DFT results

## Cl6GeZn [C2, no. 5], nanosheet, 2-layer stack
HSE06@PBE results
calculated smallest direct gap: 3.972 eV

## BrKO3 [R3m, no. 160], (11-20) surface, 8.9-Å-thick slab
HSE results
ionization potential: 7.58 eV

## Rh2O3(II)-type Al2O3, (100) surface, 14.2-Å-thick slab
rigid-ion Morse (force field) results
surface energy: 2.62 J/m²
lab value: Al2O3 (phase not stated): mean surface energy = 0.905 J/m² (polycrystal)

## Zn5S3SeTe [Cm], neutral S vacancy (site 3 of 3), 30-atom cell
PBE0@PBE results
calculated widest gap near the Fermi level: 1.448 eV
calculated gap between filled and empty levels: 1.448 eV

## pyrargyrite (Ag3SbS3) [R3c], Sn substituting for Sb, 1 in 6
r²SCAN results
lattice constant a: 10.84 Å
lattice constant c: 9.347 Å
mean distance from the doped site to its 3 nearest neighbours: 2.545 Å
change in volume per atom: -0.907 %

## AsPPt10Tl2 [Pmmm, no. 47]
GGA-PBEsol results
volume: 16.2 Å³ per atom

## NaLiMgC2O6 [R3]
WC results
remark: doubtful: it includes the strain energy of another functional's geometry
energy of formation: -1.95 eV per atom

## Cu2NiSn [Pmmn, no. 59]
GGA-PBEsol results
volume: 13.3 Å³ per atom
lab value: Cu2NiSn (Fm-3m): volume = 13.26 Å³/atom (diffraction)

## GeN4Si2 [P21/m, no. 11], selenium substitutional on nitrogen (Se_N) (site 3 of 4), 1-in-16 replacement
WC results
net spin moment of the cell: 0.996 μB
largest spin moment on one atom: 0.338 μB

## GeO [P4/nmm, no. 129]
r²SCAN+rVV10 results
lattice constant a: 3.554 Å
lattice constant c: 4.304 Å
density: 5.414 g/cm³
mean distance to the nearest neighbour: 2.054 Å
mean spacing of the layers: 4.304 Å

## normal spinel Zn2SnO4 [Fd-3m]
HSE06@PBE results
calculated band gap: 2.14 eV

## AsIn3P2 [I-4m2, no. 119]
PET-OMAD-S (machine-learned potential) results
bulk modulus: 61 GPa